DFT results

Compound	Symmetry	System	expt.	Theory	Remark	Result
Ba2TmNbO6	Fm-3m, cubic	(110) slab, terminated by 2 O over Ba2TmNbO2, from the bulk band edges	-	DFT-r2SCAN	4f levels left out	ionization potential (IP) 6.04 eV
HfO2	Pca21, orthorhombic	C_{O}, crystallographic site 4a located at 0.23, 0.96, 0.75	-	DFT-HSE06	-	transition level ε(2−/−) measured from the VBM 3.04 eV; transition level ε(2−/−) measured down from the CBM 3.05 eV
CaZrTeO6	P-31c, trigonal	(10-12) slab, terminated by O over O, O and O	-	DFT-r2SCAN	-	E_surf 0.98 J/m²
Mg2NiIr5B2	P4/mbm, tetragonal	(310) slab, terminated by Mg over Mg and B	-	DFT-r2SCAN	-	electron work function 4.79 eV
Ba3HfF10	Cmcm	neutral F vacancy, site 8f at 0 0.4 0.04, F-rich	-	DFT-r2SCAN	-	unrelaxed E_form 6.56 eV; total moment difference (final − initial) 1 μB
Sc4IrZnGa2	R-3m, rhombohedral	(11-20) slab, terminated by Sc4IrZnGa2 over Sc4IrZnGa2	-	DFT-r2SCAN	-	electron work function 3.94 eV
MgO	Fm-3m	S on O's site, in the growth that favours it most	-	r2SCAN with HSE06 band edges	further charges may be stable	defect formation energy ΔHD,q (q = +1, EF = EV) 1.68 eV; defect formation energy ΔHD,q (q = 0, EF = EV) 2.85 eV
LaSb3O9	Cmcm, orthorhombic	Va_{O}, Wyck. 16h, x/a = 0.2, y/b = 0.11, z/c = 0.1	-	r2SCAN with HSE06 band edges	further charges may be stable	ZPL for capture of a valence-band hole (initial charge state 0) 2.26 eV; Franck-Condon shift dFC for capture of a hole by a center of charge 0 1.14 eV; average phonon energy ⟨ħω⟩ for hole trapping at a defect of charge 0 53 meV; lower bound on the Huang–Rhys factor S for hole capture in charge state 0 21.6; classical energy barrier for hole capture by multiphonon emission at charge 0 0.27 eV; emission maximum assuming radiative hole capture by a center of charge 0 1.12 eV
SiC	-	diffusion of the O_{C}-Va_{C} complex, 4H, net charge 0	-	RPA+ on r2SCAN's orbitals	this method missed its lab check	activation energy for migration in the (0 0 1) plane 3.23 eV
SrRuO3	I4/mcm	-	SrRuO3 (orthorhombic perovskite, Pnma): saturation moment per atom 0.32 μB (single crystal, magnetization)	DFT-r2SCAN	-	magnetic moment per atom 0.40 μ_B/atom
diamond cubic Si	Fd-3m, cubic	(Se_{Si} + Au_{Si}) complex	-	DFT-r2SCAN	-	transition level ε(+/2+) measured from the VBM -0.11 eV; transition level ε(0/+) measured from the VBM 0.34 eV; transition level ε(−/0) measured from the VBM 0.76 eV
Mg2Ir5GaB2	P4/mbm, tetragonal	Va_{Ir}×, 8j site at (0.07, 0.21, 0.5), Ir-rich conditions	-	DFT-r2SCAN	-	unrelaxed E_form 2.22 eV; total moment difference (final − initial) 0.0 μB